{"formula": "orthorhombic P2 Sn1 Zn1", "sg": "#39", "xc": "evGW0@r2SCAN", "computed minimum vertical band gap [eV]": 1.360, "measured": "P2 Sn1 Zn1 (chalcopyrite, I-42d): band gap 1.6 eV (direct, approximate value)"}
{"formula": "monoclinic As4 Rh3 V1", "sg": "#6", "xc": "DFT-r2SCAN", "K0 [GPa]": 152}
{"formula": "La3YAu4Ge4", "sg": "C2/m", "xc": "optB86b-vdW", "remark": "doubtful: it includes the strain energy of another functional's geometry", "enthalpy of formation [eV atom⁻¹]": -0.88}
{"formula": "BaSnF6", "sg": "Fm-3m", "case": "+0.8% biaxial strain in the (111) plane", "xc": "B3LYP", "computed minimum vertical band gap [eV]": 8.268}
{"formula": "rhombohedral Cd1 S4 Sb2", "sg": "#166", "xc": "rSCAN", "directionally averaged hole effective mass (harmonic mean) [m_e]": 1.247}
{"formula": "CdAl2O4", "sg": "Imma", "xc": "DFT (LDA)", "directionally averaged hole effective mass (harmonic mean) [m_e]": 1.083}
{"formula": "tetragonal Co2 Ge1 Pd1 Si2", "sg": "#123", "case": "under 12 GPa", "xc": "DFT-r2SCAN", "lattice parameter a [Å]": 2.703, "lattice constant c [Å]": 9.475, "theoretical density [g/cm^3]": 8.473, "average nearest-neighbor distance [Å]": 2.406, "smallest first-neighbour distance of palladium [Å]": 2.617, "first-shell Pd bond distance (max.) [Å]": 3.121}
{"formula": "orthorhombic Al4 Cu2 Ni1 Rh1", "sg": "#44", "xc": "DFT-HSE06", "DOS near EF (about ±0.4 eV) [states/eV per atom]": 0.245}
{"formula": "trigonal Cr1 Cs1 O8 S2", "sg": "#147", "xc": "DFT-PBEsol", "atomic volume [Å^3/atom]": 14.8}
{"formula": "β-WB", "sg": "#63", "case": "biaxially strained by +1.2% in the (001) plane", "xc": "HSE03", "computed band-gap energy [eV]": 0.00, "measured": "unstrained WB (Cmcm): band gap 0 eV (a metal, no gap)"}
{"formula": "orthorhombic Cr1 Mn1 O8 Sb2", "sg": "#65", "case": "[010], [100] shear strain component = +2.25%", "xc": "optPBE-vdW", "DOS near EF (about ±0.4 eV) [states/eV per atom]": 0.192, "spin polarization P close to the Fermi level [%]": 55.99, "largest local magnetic moment (spin contribution) [μB]": 3.512}
{"formula": "Hg3Sn2Se5", "sg": "I4/mmm", "xc": "DFT-r2SCAN", "atomic volume [Å^3/atom]": 24.9}